{"compound": "CdPb4SeTe4", "space_group": "#160", "method": "PBE", "mean electron effective mass [electron masses]": 0.15}
{"compound": "Cs2LiAlI6", "space_group": "P4/mmm", "method": "PBE", "formation energy [eV per atom]": -1.2}
{"compound": "Cl6K5Rb", "space_group": "#12", "system": "biaxial ε_∥ = +2.25%, (100) plane", "method": "PBEsol", "calculated band gap [eV]": 4.9}
{"compound": "Al6Re", "space_group": "#63", "system": "+1.6% [100] uniaxial strain", "method": "PBE", "calculated band gap [eV]": 0.0, "observed": "unstrained Al6Re (Cmcm): band gap 0 eV (a metal, no gap)"}
{"compound": "L12 MnPt3", "method": "PBEsol", "density [g/cm³]": 18.36, "mean distance to the nearest neighbour [Å]": 2.736, "lattice constant a [Å]": 3.869, "mean distance from the Pt site to its 12 nearest neighbours [Å]": 2.736, "observed": "a = 3.89 Å (Cu3Au type, X-ray diffraction)"}
{"compound": "AgB2V2", "space_group": "#63", "method": "PBE", "volume [Å³ per atom]": 11}
{"compound": "O2Ta", "system": "nanosheet", "method": "LDA", "work function [eV]": 7.1}
{"compound": "CuTi", "space_group": "#187", "system": "biaxial ε_∥ = -1.6%, (0001) plane", "method": "EAM (force field)", "remark": "doubtful: it relaxed to a cell whose proportions differ from the given one's by over 8%", "lowest optical phonon at the zone centre (negative if imaginary) [cm⁻¹]": 109.8}